Calculated properties

* LaPd2Sb2 in P4/nmm, tetragonal, antimony-site lead (5-fold site), Pb doping level: 12.5%: r²SCAN density of states within about 0.4 eV of the Fermi energy 0.414 states/eV per atom
* rhombohedral LaOF, (0001) surface plane, slab thickness = 20.1 Å: r²SCAN VBM depth below vacuum 5.79 eV
* Cs2SnBr2I4 in Imm2, orthorhombic: GGA-PBEsol V/N 40.9 Å^3/atom
* ZrTaC2 in P4/mmm, tetragonal: PET-OMAD-S (machine-learned potential) V/N 11.7 Å^3/atom
* Ba in Im-3m, cubic: r²SCAN density of states within about 0.4 eV of the Fermi energy 1.413 states/eV per atom, polycrystalline shear modulus in the Voigt-Reuss-Hill approximation 6.06 GPa, polycrystalline Young's modulus (Hill) 14.68 GPa, C11 12.79 GPa, C12 6.35 GPa, C44 9.23 GPa [observed: shear modulus 4.9 GPa (bcc), Young's modulus 12.65 GPa (polycrystal, 298 K), C11 12.6 GPa (single crystal), C12 8 GPa (single crystal), C44 9.5 GPa (single crystal)]
* Ag2CuSn in Pmn2_1, orthorhombic, (100) surface plane, slab thickness = 6.9 Å: GGA-PBEsol surface formation energy 0.85 J m⁻²
* beta-TaNO, (001) surface plane, slab thickness = 7.7 Å: rSCAN (remark: doubtful: it includes the strain energy of another functional's geometry) surface formation energy 1.80 J m⁻²
* Sb2TeS2, free-standing 2D crystal: PBEsol+D3(BJ) VBM depth below vacuum 5.07 eV
* Fe2CoNi in Imm2: MEAM (force field) V/N 11.4 Å^3/atom
* W3Mo2N5 in Cm, neutral B interstitial, 30-atom cell, from the pure elements: LDA (remark: doubtful: it includes the strain energy of another functional's geometry) ΔE_f 2.17 eV
* PtNiGeSi in P4mm: GGA-PBEsol softest optical mode frequency at q = 0 (negative if unstable) 88.23 1/cm
* Sr2TiSnO6 in I4/m: PW91 theoretical E_g 3.08 eV
* rock salt InAs: TPSS (remark: doubtful) density of states within about 0.4 eV of the Fermi energy 0.507 states/eV per atom
* Li2F in P-3m1, trigonal: RPBE density of states within about 0.2 eV of the Fermi energy 0.134 states/eV per atom
* MgSn3Ge2Si2N8 in P1: SevenNet-0 (machine-learned potential) bulk elastic modulus 93 GPa
* ordered MoS0.75Se1.25 in P3m1, trigonal, molybdenum-site vanadium (site 2 of 4), substituted fraction x = 1/12: rev-vdW-DF2 (remark: doubtful) net magnetic moment of the simulation cell (spin only) 0.215 μ_B, largest on-site spin moment 0.101 μ_B
* Cu3PtAl12 in Im-3m: LDA (remark: doubtful: it includes the strain energy of another functional's geometry) ΔE_mix vs. Pm-3m CuAl3 and Pm-3m PtAl3 -6.739 meV per atom
* SnHf3O8 in Immm, orthorhombic: r²SCAN V/N 12.5 Å^3/atom
* half-Heusler LiCdAs in F-43m, cubic, (110) surface plane, slab thickness = 8.9 Å: PBEsol+D3(BJ) EA 3.77 eV
* SnSe2 in Fd-3m, cubic, (001) surface plane, slab thickness = 8.3 Å: PBEsol+D3(BJ) EA 5.18 eV [observed: SnSe2 (P-3m1): electron affinity 5.18 eV (n-type)]
* geversite (PtSb2), platinum-site iridium, substituted fraction x = 1/8: GGA-PBEsol a-axis length 6.452 Å, average distance from the dopant site to its 6 nearest neighbors 2.638 Å, volume change per atom -0.381 %
* hcp Ag in P63/mmc, (0001) surface, 14.5 Å film: SCC-DFTB (tight binding) surface formation energy 1.07 J m⁻² [observed: Ag (Fm-3m): mean surface energy 1.14 J/m²]
* β-Ga2O3 in C2/m, monoclinic, (100) surface plane, slab thickness = 12.1 Å: GGA-PBE EA 5.00 eV [observed: electron affinity 4 eV (single crystal, (100) face, photoemission spectroscopy)]
* zinc blende CdTe: GGA-PBEsol V/N 34.2 Å^3/atom [observed: volume 34.01 Å³/atom (diffraction)]
* LiC in Immm, B substituting for C, under -1.5% of biaxial strain in the (100) plane, 1 in 16: GGA-PBE a-axis length 3.660 Å, lattice parameter b 4.757 Å, lattice parameter c 5.286 Å, average distance from the impurity site to its closest neighbour 1.370 Å, volume change per atom 0.448 %
* BAl2As2Sb in Imm2, orthorhombic, (100) surface plane, slab thickness = 7.8 Å: HSE06@PBE EA 4.22 eV
* RuCoGeSi in P2_1, monoclinic, (100) surface plane, slab thickness = 9.2 Å: GGA-PBEsol mean NN distance 2.321 Å, film thickness measured between the outermost atomic centers 8.256 Å, smallest interatomic separation 2.266 Å
* ordered Hf0.2Ti0.8N in R-3m, rhombohedral, neutral titanium-on-hafnium antisite, 40-atom cell, chemical potentials of the pure elements: GGA-PBEsol ΔE_f -0.28 eV
* β-GaS in P6_3/mmc, hexagonal, free-standing 2D crystal, 1 ML: PET-OMat-S+D3(BJ) (machine-learned potential) cleavage energy 0.29 J m⁻²
* GaBSb2 in R3m, Ge substituting for Sb (next to 1 B and 3 Ga), 25% Ge: r²SCAN density of states within about 0.4 eV of the Fermi energy 0.173 states/eV per atom
* Ta2Se in P4/nmm, tetragonal, (100) surface plane, slab thickness = 6.7 Å: GGA-PBE surface formation energy 1.77 J m⁻²
* B2 CoFe, (110) surface plane, slab thickness = 9.9 Å: GGA-PBEsol work function Φ 4.97 eV